Within r2SCAN, HfNbTi$_2$O$_8$ (space group Cmm2, No. 35) (under uniaxial strain of +2% in the [100] direction) is found to have a computed band-gap energy of 0.00 eV.
Within PBEsol, ZnSnN$_2$ (space group R3m, No. 160) is found to have a ρ of 6.522 g/cm³, an avg. NN distance r$_{NN}$ of 2.037 angstrom, a unit-cell edge length a of 3.381 angstrom, a lattice constant c of 16.37 angstrom and a mean bond length between the Sn site and its 4 nearest neighbours of 2.090 angstrom.
Within PBE, Hg$_3$Zn$_2$Se$_2$Te$_3$ (space group R3m, No. 160) (under uniaxial strain of +1.2% in the [11$\bar{2}$0] direction) is found to have an energy relative to the unstrained structure of 0.478 meV/atom and a uniaxial tensile stress (negative in compression) of 0.436 GPa.
Within LDA, Pt$_2$GeSi (space group P2$_1$/m, No. 11) (+0.5% (001) biaxial strain) is found to have a computed band-gap energy of 0.00 eV.
Measurements on unstrained FeSi (cubic FeSi (B20), P213) find a smallest direct gap of 0.07 eV (single crystal, 7 K, spectroscopic ellipsometry). B20 FeSi (+1.6% (001) biaxial strain) was studied in GW (G0W0@PBEsol), where its computed minimum direct band gap equals 0.211 eV.
When GaAl3O6 (alloy, R-3c) is measured, the band gap is 7.88 eV (film, XPS energy-loss onset). GaAl$_3$O$_6$ (space group R3, No. 146) (+1.5% (11$\bar{2}$0) biaxial strain) was studied in HSE06@PBE, where its computed band-gap energy equals 6.40 eV.
Within PBEsol, Ti6AlInC2 (space group Pmma) (-1.5% biaxial strain in the (100) plane) is found to have a computed band-gap energy of 0.00 eV.
As measured, CaCO3 (calcite) at ambient pressure has a refractive index of 1.658 (at 589 nm, one index of a birefringent crystal). As measured, CaCO3 (calcite, R-3c) at ambient pressure has an electronic permittivity of 2.182 (along c, extrapolated from visible refractive index, refractive index dispersion). Within PBE, CaCO$_3$ (space group Ama2, No. 40) (at p = 2.5 GPa) is found to have a min. optical phonon freq. at Γ (imag. as negative) of 95.17 cm^-1, an average high-frequency dielectric constant of 2.781 and a polarization-averaged long-wavelength refractive index of 1.668.
Experiment gives As (R-3m) a bulk modulus of 63.1 GPa (298 K). sc As was studied in PBE+D4, where its incompressibility equals 87 GPa.
Ba$_2$SrTi$_3$O$_9$ (space group Pm, No. 6) was studied in rigid-ion Morse (force field) (remark: doubtful), where its min. optical phonon freq. at Γ (imag. as negative) equals 101.7 cm^-1.
Within PET-MAD-S 1.6 (machine-learned potential), AuCu3-type MgPd$_3$ is found to have an E$_{form}$ of -0.48 eV/atom.
Within PET-OMat-S (machine-learned potential), SrVAs2 (space group P21/c) is found to have an incompressibility of 37 GPa.
ilmenite-type MnNiO3 (space group R-3) was studied in PBEsol, where its mean atomic volume equals 9.0 Å3/atom.
Experimentally, Mo (Im-3m) has a volume of 15.59 Å³/atom (diffraction). Within LDA, face-centered cubic Mo is found to have a mean atomic volume of 15.2 Å3/atom.
InAl2Sb3 (space group P3m1) was studied in LDA, where its mean atomic volume equals 30.1 Å3/atom.
Pt$_3$HgO$_6$ (space group Cmmm, No. 65) was studied in r2SCAN (remark: doubtful: the gap is so narrow that the bands may be inverted), where its directionally averaged hole effective mass (harmonic mean) equals 0.571 m_e.
Mg$_3$CdN$_2$I$_2$ (space group Cmm2, No. 35) (uniaxial [010] strain of +2.4%, laterally clamped) was studied in HSE06@PBE (remark: doubtful: the step to a band edge, which was taken from another method's bands, may not hold here), where its computed band-gap energy equals 1.49 eV.
Within r²SCAN+D3(BJ)-ATM, GdZnTl (space group P6$_3$/mmc, No. 194) is found to have a net spin moment of 2.50 Bohr magnetons per atom.
TaMoCN (space group R3m, No. 160) was studied in LAK, where its mean atomic volume equals 11.1 Å3/atom.
CaPd$_2$PAs (space group P4mm, No. 99) was studied in SevenNet-l3i5 (machine-learned potential), where its min. optical phonon freq. at Γ (imag. as negative) equals 62.89 cm^-1.
Within LDA, NbWS$_2$Se$_2$ (space group P3m1, No. 156) is found to have a D(E) averaged from about 0.2 eV below to about 0.2 eV above E$_F$ of 0.467 states/eV per atom.
Within PBEsol, Al$_4$HfTaC$_5$ (space group R3m, No. 160) is found to have an E$_{form}$ of -0.36 eV/atom.
Experimentally, SiO2 (amorphous, fused silica) has a band gap of 9.0 eV (298 K). alpha-cristobalite SiO$_2$ (space group P4$_1$2$_1$2, No. 92) was studied in PBE, where its computed band-gap energy equals 6.72 eV.
Within EAM (force field), B2 NiAl (space group Pm-3m) (-0.8% biaxial strain in the (111) plane) is found to have a min. optical phonon freq. at Γ (imag. as negative) of 319.9 cm^-1.